Task: estimate the HSE06 hybrid DFT result for Au2 Ge2 Sc1 Y1(11$\bar{2}$0) surface in #156 (6.5 Å thick film) (remark: doubtful: it includes the strain energy of another functional's geometry).
Answer: specific surface energy 1.42 J/m2

Task: estimate the mBEEF result for Hf1 In1 Sc2 in #123 (remark: doubtful: it includes the strain energy of another functional's geometry).
Answer: E$_{f}$ -0.28 eV/atom

Q: What does HSE06 hybrid DFT give for Ba3 Ge2 In2(100) surface in #71 (11.2 Å thick film) (remark: doubtful: it includes the strain energy of another functional's geometry)?
A: The specific surface energy is 0.74 J/m2.

Task: estimate the DFT (PBEsol) result for iron(II) niobate(010) surface in #12 (3.7 Å thick film).
Answer: magnetic moment per atom 0.44 μ_B/atom

Task: estimate the HSE06 hybrid DFT result for Co1 Ni3 Ti4 in #38.
Answer: calculated band gap 0.00 eV

Q: What does DFT (PBEsol) give for Mo2 Nb1 Pt2 Si6 in #8?
A: The cell volume per atom is 14.3 Å^3/atom.

Q: What does HSE06 hybrid DFT give for a chlorine atom occupying a sulfur lattice site (site 3 of 4) in Ag1 As1 Rb2 S4 in #2 (sublattice concentration 1/16)?
A: The calculated largest gap near E$_{F}$ is 1.298 eV, the calculated E$_{gap}$ (HOMO-LUMO) is 1.298 eV, the cell spin magnetic moment is 1 μB and the max. atomic spin moment m$_{s}$ is 0.196 μB.

Q: What does vdW-DF-cx give for Pt1 Ru1(110) surface in #123 (11.4 Å thick film) (remark: doubtful: it includes the strain energy of another functional's geometry)?
A: The specific surface energy is 3.00 J/m2.

Q: What does AM05 give for a selenium atom occupying a niobium lattice site in fergusonite lanthanum niobate in #15 (sublattice concentration 1/4) (remark: doubtful: it includes the strain energy of another functional's geometry)?
A: The substitution energy is 7.46 eV.

Task: estimate the DFT (PBEsol) result for Ce1 O6 Ti2(10$\bar{1}$1) surface in #162 (13.0 Å thick film).
Answer: IP 7.06 eV

Task: estimate the r2SCAN+rVV10 result for a sheet of 1T-TiTe2 in P-3m1 (3 layers).
Answer: work function 5.01 eV
In experiments on TiTe2 (1T-CdI2 type, P-3m1), the work function is 5.5 eV ((001) face, very-low-energy electron diffraction).

Task: estimate the PET-MAD-S 1.6 (machine-learned potential) result for Cu1 In4 Pd5 in #123.
Answer: E$_{f}$ -0.49 eV/atom